formula & space group & system & theory & remark & result & expt. \\
\hline
monoclinic BGa2InPSb3 & Cm & - & optB86b-vdW & doubtful: it includes the strain energy of another functional's geometry & formation energy 0.1 eV per atom & - \\
FeSi & Pm-3m & +1% biaxial strain in the (110) plane & CHGNet 0.3.0 (machine-learned potential) & without LO-TO splitting & ω_max(Γ) 88 cm⁻¹ & unstrained FeSi (cubic B20, P213): highest zone-centre phonon 454 cm⁻¹ (single crystal, 4 K, far-infrared reflectivity) \\
rhombohedral CrNZr2 & R-3m & - & HSE & - & DOS within ~0.2 eV of E_F 0.395 states/eV per atom; spin polarisation in the vicinity of the Fermi level 12.52 %; maximum local spin moment 4.262 μB & - \\
PdInSb & P3m1 & - & DFT-LDA & - & DOS within ~0.2 eV of E_F 0.450 states/eV per atom; average Fermi velocity 8.998 10⁵ m/s & - \\